{"compound": "ZrCu", "space_group": "Pm-3m", "method": "DFT-r2SCAN", "V/N [Å3/atom]": 17.4}
{"compound": "ordered In0.75Ga0.25P0.5As0.5", "space_group": "Cm", "system": "ε_biax = -1% in the (001) plane", "method": "DFT-PBE", "V/N [Å3/atom]": 26.2}
{"compound": "ordered Zr0.5Ti0.5N", "space_group": "P4/mmm", "method": "RPBE", "V/N [Å3/atom]": 11.2}
{"compound": "antiperovskite Co3SnC", "method": "DFT-PBE", "V/N [Å3/atom]": 11.3}
{"compound": "In2AlSb3", "space_group": "P-3m1", "method": "SevenNet-l3i5 (machine-learned potential)", "V/N [Å3/atom]": 27.4}
{"compound": "GeSi2O6", "space_group": "C222", "system": "+0.5% [100] uniaxial strain", "method": "DFT-r2SCAN", "V/N [Å3/atom]": 14.5}
{"compound": "cubic CaVO3", "method": "DFT-PBE", "V/N [Å3/atom]": 11.0}
{"compound": "Nb2SnC MAX phase", "method": "DFT-PBE", "V/N [Å3/atom]": 16.0}
{"compound": "EuFeCo4", "space_group": "Immm", "method": "PBE+U", "V/N [Å3/atom]": 14.6}
{"compound": "spinel MnFe2O4", "method": "DFT-r2SCAN", "V/N [Å3/atom]": 10.8, "measured": "volume = 10.96 Å³/atom (diffraction)"}
{"compound": "FeBi2SnO6", "space_group": "Cm", "method": "SevenNet-0 (machine-learned potential)", "remark": "not the ground state", "V/N [Å3/atom]": 14.8}
{"compound": "ordered K0.5Na0.5Cl", "space_group": "P-3m1", "method": "PET-OMat-S (machine-learned potential)", "V/N [Å3/atom]": 27.6}
{"compound": "Cs2SnI6", "space_group": "Fm-3m", "method": "WC", "V/N [Å3/atom]": 42.9, "measured": "volume = 43.67 Å³/atom (293 K, diffraction)"}
{"compound": "ordered Cd0.75Zn0.25O", "space_group": "Pmm2", "method": "DFT-PBEsol", "V/N [Å3/atom]": 14.4}
{"compound": "Co5Pd3", "space_group": "Pm", "system": "ε_biax = -0.5% in the (100) plane", "method": "DFT-PBEsol", "V/N [Å3/atom]": 12.1}
{"compound": "Ba2HfZrO6", "space_group": "P4/mmm", "method": "DFT-PBEsol", "V/N [Å3/atom]": 14.4}
{"compound": "TaNb6N7", "space_group": "R-3", "system": "under 6 GPa pressure", "method": "DFT-PBEsol", "V/N [Å3/atom]": 10.3}
{"compound": "B3SbN2As2", "space_group": "P3m1", "method": "DFT-PBEsol", "V/N [Å3/atom]": 12.7}
{"compound": "CaFe2O4", "space_group": "I41/amd", "method": "DFT-PBEsol", "V/N [Å3/atom]": 11.8}
{"compound": "IrCoNiSi6", "space_group": "I4mm", "method": "PET-MAD-S 1.6 (machine-learned potential)", "V/N [Å3/atom]": 13.6}
{"compound": "MnCoPd3Pt3", "space_group": "Pmm2", "method": "DFT-PBE", "V/N [Å3/atom]": 14.8}
{"compound": "ordered In0.5Ga0.5Sb", "space_group": "P3m1", "system": "under 1 GPa pressure", "method": "PET-OMat-S (machine-learned potential)", "V/N [Å3/atom]": 32.6}
{"compound": "LaCeRu2Sn2", "space_group": "P-6m2", "method": "DFT-PBEsol", "V/N [Å3/atom]": 21.8}
{"compound": "TiVP4O14", "space_group": "P1", "system": "+1% biaxial strain in the (001) plane", "method": "PET-OMat-S (machine-learned potential)", "V/N [Å3/atom]": 13.6}
{"compound": "VAsBr", "space_group": "Cmmm", "method": "DFT-PBEsol", "V/N [Å3/atom]": 20.7}
{"compound": "Ga2AlN2As", "space_group": "P3m1", "system": "+2.4% [11-20] uniaxial strain", "method": "MACE-MPA-0 (machine-learned potential)", "V/N [Å3/atom]": 14.5}
{"compound": "GeW2", "space_group": "I4/mmm", "method": "revPBE", "V/N [Å3/atom]": 15.8}
{"compound": "ordered Ta1.5Nb0.5O5", "space_group": "Pm", "system": "+1% [010] uniaxial strain", "method": "MACE-MPA-0 (machine-learned potential)", "V/N [Å3/atom]": 14.4}
{"compound": "NbWMo2Se8", "space_group": "Pmm2", "system": "ε_biax = +0.8% in the (010) plane", "method": "PBE+D3(BJ)", "V/N [Å3/atom]": 20.3}
{"compound": "PbSn4Se5", "space_group": "I4/mmm", "system": "+1.2% [100] uniaxial strain", "method": "PET-OMAD-S (machine-learned potential)", "V/N [Å3/atom]": 26.8}
{"compound": "BaCaAs", "space_group": "I4/mmm", "method": "DFT (LDA)", "V/N [Å3/atom]": 29.3}
{"compound": "Pb2ZnSeTe2", "space_group": "P3m1", "system": "under 3 GPa pressure", "method": "DFT-r2SCAN", "V/N [Å3/atom]": 28.0}